DFT results

We ran hybrid DFT (HSE06) on C(N) (next to 5 Hf and 1 Ti) in Hf₂N₃Ti in No. 11 (sublattice concentration 1/12) (remark: doubtful: it includes the strain energy of another functional's geometry) and found that its substitution energy is 1.1 eV.

We ran DFT-LDA on GaMg₂N₄P in No. 31 (remark: doubtful: it includes the strain energy of another functional's geometry) and found that its energy of formation is -1.1 eV/atom.

We ran PET-OMat-S (machine-learned potential) on Fe substituting for Co (next to 6 Co, 3 Cu and 5 Ti) in Ti3Co4Cu in R-3m (1 in 16) and found that its substitution energy is 0.2 eV.

When ordered Cd₀.₆Zn₀.₄Te in No. 119 is calculated with DFT (PBEsol), the calculated widest gap near the Fermi level is 0.782 eV and the calculated gap between filled and empty levels is 0.782 eV. In experiments on Cd0.6Zn0.4Te (alloy, F-43m), the band gap is 1.84 eV (film, 4.5 K, exciton photoluminescence plus binding energy).

When ordered YAuSi₀.₇₅Ge₀.₂₅ in No. 8 is calculated with DFT (PBEsol), the transverse speed of sound in a polycrystal is 2.311 km/s and the elastic Debye temperature is 283.6 K.

We ran DFT (r2SCAN) on neutral V(N) in LaN₂ in No. 139 (24-atom simulation cell, La-rich chemical potentials) and found that its defect formation energy is -1.9 eV.

When a neutral Hg-on-Cd antisite in CdHgSeTe in R3m (28-atom cell, from the pure elements) is calculated with hybrid DFT (HSE06) (remark: doubtful: it includes the strain energy of another functional's geometry), the defect formation energy is 0.7 eV.

When monoclinic AlNbO₄ in No. 12 is calculated with DFT (PBEsol), the energy of formation is -3.0 eV/atom.